{"formula": "Mg2Zn4S5Se", "sg": "Cm", "case": "neutral missing sulfur atom (site 5 of 5), 36 atoms/cell", "xc": "DD-RSH-CAM", "remark": "doubtful: the step to a band edge, which was taken from another method's bands, may not hold here", "calculated widest band gap in the vicinity of the Fermi level [eV]": 3.885, "calculated electronic gap between occupied and empty levels [eV]": 3.885}
{"formula": "Sr3Cr2O8", "sg": "C2", "case": "neutral Sr vacancy (10-fold site), 26-atom cell", "xc": "r²SCAN+rVV10", "calculated widest band gap in the vicinity of the Fermi level [eV]": 2.183, "calculated electronic gap between occupied and empty levels [eV]": 0.000}
{"formula": "trirutile-type MgBi2O6", "case": "cobalt-for-bismuth substitution, substitution level 1/8", "experiment": "undoped MgBi2O6 (trirutile, P42/mnm): band gap = 1.66 eV (powder, UV-Vis diffuse reflectance)", "xc": "HSE", "calculated widest band gap in the vicinity of the Fermi level [eV]": 0.866, "calculated electronic gap between occupied and empty levels [eV]": 0.866, "total spin moment per cell [Bohr magnetons]": 2, "maximum site-projected spin moment [Bohr magnetons]": 1.610}
{"formula": "Al2SSe2", "sg": "Imm2", "case": "neutral missing selenium atom, 45 atoms/cell", "xc": "LDA", "calculated widest band gap in the vicinity of the Fermi level [eV]": 1.286, "calculated electronic gap between occupied and empty levels [eV]": 1.286}